Calculated properties

| crystal | space group | system | method | remark | result | lab value |
|---|---|---|---|---|---|---|
| InAl7N8 | P3m1 | +1% isotropic strain within the (10-10) plane | GGA-PBEsol | - | volume 11.2 A^3/atom | - |
| Y2Sc3N5 | R-3m | - | PET-OMAD-S (machine-learned potential) | - | shear modulus (VRH average) 139.8 GPa; Young's modulus (Voigt–Reuss–Hill average) 334.2 GPa; C11 364.8 GPa; C12 94.48 GPa; C13 87.71 GPa; C33 374.1 GPa | - |
| HfNbN2 | P4/mmm | same cell size and shape as HfZrN2 | GGA-PBEsol | - | average nearest-neighbor distance ⟨dNN⟩ 2.225 Å; mean distance between the niobium site and the 6 closest atoms 2.254 Å | - |
| GeSi7 | R3m | biaxially strained by +1.6% in the (0001) plane, cell otherwise fixed | GGA-PBEsol | - | average nearest-neighbor distance ⟨dNN⟩ 2.371 Å; shortest Si–neighbor distance in the first coordination shell 2.358 Å; distance from Si to its farthest first-shell neighbor 2.414 Å | - |
| ScBa2Au3O7 | Pmmm | at 8 GPa | r²SCAN | - | electronic DOS in a window of about ±0.4 eV centered on the Fermi energy 0.127 states/eV per atom | - |
| titanium(III) oxyfluoride | R-3m | -0.5% isotropic strain within the (0001) plane | AM05 | - | magnetization M 0.33 Bohr magnetons per atom | - |
| epsilon-Ag3Sn | Pmmn | +2.4% biaxial strain in the (001) plane | GGA-PBEsol | - | volume 18.5 A^3/atom | unstrained Ag3Sn (Pmmn): volume 18.49 Å³/atom (diffraction) |
| CuPt-ordered GaAlAs2 | - | - | GW (G0W0 from PBE) | - | calculated band gap 1.49 eV | - |
| NaCuNb2O6 | R3 | - | LDA | - | CBM effective mass 0.99 m₀ | - |
| W2MoS4Se2 | P3m1 | +2% [0001] uniaxial strain | PBE+D3(BJ) | - | a-axis lattice constant 3.195 Å; unit-cell parameter c 18.78 Å; density ρ 7.500 g/cc; average nearest-neighbor distance ⟨dNN⟩ 2.436 Å; shortest Se–neighbor distance in the first coordination shell 2.529 Å; distance from Se to its farthest first-shell neighbor 2.530 Å | - |
| Sr2HfMnO6 | P4/mmm | - | TPSS | not the ground state | magnetization M 0.31 Bohr magnetons per atom | - |
| rutile magnesium difluoride | P42/mnm | -1.2% isotropic strain within the (001) plane | HSE06@PBE | - | calculated band gap 9.42 eV | unstrained MgF2 (P42/mnm): optical gap 11.8 eV (single crystal, approximate one-photon absorption edge) |
| Ag2BiPS4 | C2/m | - | PET-OMAD-S (machine-learned potential) | - | E_form -0.11 eV atom⁻¹ | - |
| Pb2SiSe4 | P21/c | +0.75% biaxial strain in the (001) plane | GGA-PBEsol | - | a-axis lattice constant 8.523 Å; lattice parameter b 7.189 Å; unit-cell parameter c 13.51 Å; density ρ 6.403 g/cc; average nearest-neighbor distance ⟨dNN⟩ 2.468 Å; shortest Se–neighbor distance in the first coordination shell 2.281 Å | Pb2SiSe4 (P21/c): a = 8.567, b = 7.074, c = 13.616 Å (diffraction, on the paper's own axes) |
| NaSnIBr2 | P4/mmm | - | GGA-PBE | - | E_form -0.93 eV atom⁻¹ | - |
| AuInSn | Cm | - | GGA-PBEsol | - | electronic DOS in a window of about ±0.2 eV centered on the Fermi energy 0.418 states/eV per atom | - |